We ran PBE+D3(BJ) on a sheet of 3R-WS2 in R3m (2 layers) and found that its computed band gap is 1.38 eV. Measurements on WS2 (R3m) find an optical gap of 2.0 eV (nanostructure, 1 layer, 295 K, photoluminescence).

We ran HSE06@PBE on t-zirconium oxide(100) (5.4 Å thick film) and found that its computed band gap is 4.38 eV. Measurements on bulk ZrO2 (tetragonal, P42/nmc) find a band gap of 5.8 eV.

When ZrNbN2 in P-6m2 is calculated with rSCAN, the computed band gap is 0.00 eV.

When spinel disodium tungstate is calculated with PBEsol, the computed band gap is 4.94 eV.

We ran LDA (VWN) on a sheet of SnSSe and found that its computed band gap is 0.83 eV.

We ran GW (G0W0@PBEsol) on CuAu-ordered GaAs0.5P0.5 in P-4m2 and found that its computed band gap is 1.54 eV. As measured, GaAs0.5P0.5 (alloy, F-43m) has a band gap of 2.05 eV.

When delta-titanium dihydride in Fm-3m is calculated with WC, the computed band gap is 0.00 eV. Experiment gives it a band gap of 0 eV (metallic, no gap).

We ran PBEsol0 on ordered Cd0.75Hg0.25Te in P-43m and found that its computed band gap is 1.78 eV. Experimentally, Cd0.75Hg0.25Te (alloy, F-43m) has an optical gap of 1.03 eV (film, electrodeposited, annealed at 300 C, optical absorption).

We ran GW (G0W0@PBE) on w-boron nitride and found that its computed band gap is 6.73 eV. Measurements on BN (hexagonal, P63/mmc) find a band gap of 5.9 eV (direct).

When ordered Ge0.5Si0.5O2(001) in P-42_1m (5.6 Å thick film) is calculated with HSE06@PBE, the computed band gap is 4.72 eV.

When a 2D sheet of portlandite (CaH2O2) (1 layer thick) is calculated with PBE0@PBE, the computed band gap is 6.08 eV.

We ran HSEsol on LiNbO3-type lithium metatantalate and found that its computed band gap is 5.12 eV. In experiments on it, the band gap is 4.7 eV.

We ran HSE06 on rock-salt lead(II) selenide(110) (8.8 Å thick film) and found that its computed band gap is 1.76 eV. In experiments on bulk PbSe (rocksalt, Fm-3m), the band gap is 0.26 eV (direct).

When ordered AlTe0.25S0.25Se0.5 in P3m1 is calculated with LDA, the computed band gap is 0.52 eV.

We ran revTPSS on ordered Si0.375Ge0.625 in P-43m and found that its computed band gap is 0.39 eV.

We ran HSE03 on the (11-20) surface of TiSiC2 in P3m1 (4.9 Å film) and found that its computed band gap is 0.94 eV.

When SbSeI in Pnma is calculated with LDA, the computed band gap is 1.21 eV. Experiment gives it a band gap of 1.7 eV.

We ran HSE06@PBE on a 2D sheet of ZrF2 (zirconium(II) fluoride) and found that its computed band gap is 2.34 eV.

We ran HSE06@PBE on the (110) face of ZnTe (zinc telluride) in F-43m (10.9 Å thick film) and found that its computed band gap is 2.40 eV. Experimentally, bulk ZnTe (sphalerite, F-43m) has a band gap of 2.25 eV (at Γ).

We ran PBEsol on ordered AlP0.5As0.25Sb0.25(11-20) in R3m (4.0 Å thick film) and found that its computed band gap is 1.89 eV.

We ran HSEsol on In2AlAs3 in P3m1 and found that its computed band gap is 0.71 eV.

When LaMnSi2(001) in Cmcm (4.0 Å thick film) is calculated with PBE, the computed band gap is 0.00 eV.

When zinc-blende gallium(III) arsenide(110) (16.3 Å thick film) is calculated with PBE, the computed band gap is 0.71 eV. In the lab, bulk GaAs (cubic, F-43m) shows a band gap of 1.4 eV (298 K).

We ran PBE0 on In2Al2AsPSb2 in Pm and found that its computed band gap is 1.34 eV.